Calculated properties

Cu₂MgNi₃ (#160) by r2SCAN → crystal density 7.42 g/cm³, ΔE vs. competing phases 106 meV atom⁻¹, cohesive energy (E_coh) 3.89 eV per atom, Fermi-level density of states 0.73 per eV per atom
Na4CuCl5 (P21/m) by r²SCANh → V/N 22.4 Å³/atom
LiNi5Sn3 (P3m1) by r2SCAN → magnetic moment per atom 0.00 μB per atom
YSc7O12 (C2/c) by HSE06 → theoretical direct band gap 5.77 eV, crystal density 4.05 g/cm³, ΔE vs. competing phases 15 meV atom⁻¹
Cs6Pb5AuBr18 (P-1) by r²SCAN+rVV10 → ΔEf -1.37 eV per atom
LiSrBiMoO6 (R3) by HSE06 → theoretical E_gap 3.08 eV
LaPt4Hg (Cmmm), (130) surface by r2SCAN → workfunction 4.41 eV
CaNiO₃ (#148) by r²SCAN+U → ΔEf -1.73 eV per atom
CaBi4O9 (P2/c) by r²SCAN+rVV10 → crystal density 8.38 g/cm³, ΔE vs. competing phases 25 meV atom⁻¹, cohesive energy (E_coh) 4.20 eV per atom
holmium(III) sulfide (#167) by HSE06 → crystal density 5.69 g/cm³, ΔE vs. competing phases 23 meV atom⁻¹ [measured: Ho2S3 (δ, P21/m): density = 6.06 g/cm³]
CaO₄Sr (#5) by HSE06 → theoretical direct band gap 5.67 eV
Mg₄₅ScY₁₂ (#160) by r2SCAN → bulk modulus B0 44 GPa
BaMo₆O₁₂ (#148) by r2SCAN → ΔEf -2.17 eV per atom
S₄Se₁₀V₆W (#146) by r²SCAN+rVV10 (remark: the magnetic order is undecided) → max. atomic moment 0.94 Bohr magnetons, saturation magnetisation μ_0M_s 0.17 T, modulus of the electron spin polarization P(EF) 39 %, energy of the lowest non-ferromagnetic order relative to the ferromagnetic state -1 meV per magnetic atom
K6Si2H5S4F (P21) by HSE06 → theoretical E_gap 4.42 eV
AgNiO₄V (#91) by r²SCAN+rVV10 (remark: the magnetic order is undecided) → max. atomic moment 1.63 Bohr magnetons, saturation magnetisation μ_0M_s 0.30 T, energy of the lowest non-ferromagnetic order relative to the ferromagnetic state 0.0 meV per magnetic atom
Mg₂N₂Zn (#139) by HSE06 → theoretical direct band gap 3.27 eV
CuAu-type IrNb by r2SCAN → magnetic moment per atom 0.00 μB per atom
CoNiGa2Ge (P3m1), (0001) surface, no spin by PBEsol → E_surf 1.48 J m⁻²
HfN₃Sm₂ (#70) by r2SCAN → crystal density 10.10 g/cm³, ΔE vs. competing phases 6 meV atom⁻¹, Fermi-level density of states 0.18 per eV per atom
Ge₇Sn (#215) by HSE06 → theoretical direct band gap 0.13 eV, theoretical band gap with SOC 0.00 eV [measured: Ge7Sn (alloy, Fd-3m): band gap = 0.44 eV (film, 295 K, micro-photoluminescence peak of the direct band-edge emission), band gap = 0.49 eV (film, 4 K, photoluminescence peak)]
O₃SnTi (#148) by HSE06 → magnetic moment per atom 0.00 μB per atom
CsRbSc2O4 (P4/nmm) by r²SCAN+rVV10 → crystal density 4.27 g/cm³, ΔE vs. competing phases 24 meV atom⁻¹, cohesive energy (E_coh) 5.64 eV per atom
C₃Hf₂W (#12) by r2SCAN → crystal density 13.75 g/cm³, ΔE vs. competing phases 83 meV atom⁻¹, cohesive energy (E_coh) 7.96 eV per atom, Fermi-level density of states 0.27 per eV per atom
N₂ScZr₂ (#166) by r²SCAN+rVV10 → crystal density 5.96 g/cm³, ΔE vs. competing phases 58 meV atom⁻¹, cohesive energy (E_coh) 6.85 eV per atom, Fermi-level density of states 0.46 per eV per atom
Cl₈GeH₈S₈Zn₇ (#1) by derived from HSE06, and from the study of self-trapping (r²SCAN, with the carrier's self-interaction removed), with any spin-orbit correction → theoretical bandgap with any SOC correction, minus the depth of the hole polaron level 1.92 eV
zinc oxide (#157) by HSE06 → magnetic moment per atom 0.00 μB per atom [measured: ZnO (P63mc): saturation moment per atom = 0.0045 μB (298 K, defect-induced magnetism, 480 nm thick film, maximum versus thickness; bulk is diamagnetic, SQUID magnetometry)]
C₂MnMo₂ (#63) by r2SCAN → ΔEf 0.00 eV per atom
CdSc2S4 (Fd-3m), (311) surface by r²SCAN+rVV10 → E_surf 0.88 J m⁻²
F₁₁Pb₃Ta (#69) by HSE06 → theoretical direct band gap 5.48 eV
B₄NaO₁₂Sr₄Y (#10) by HSE06 → V/N 12.5 Å³/atom
Ba5Ge5N2 (Imm2) by r²SCAN+rVV10 → ΔEf -0.61 eV per atom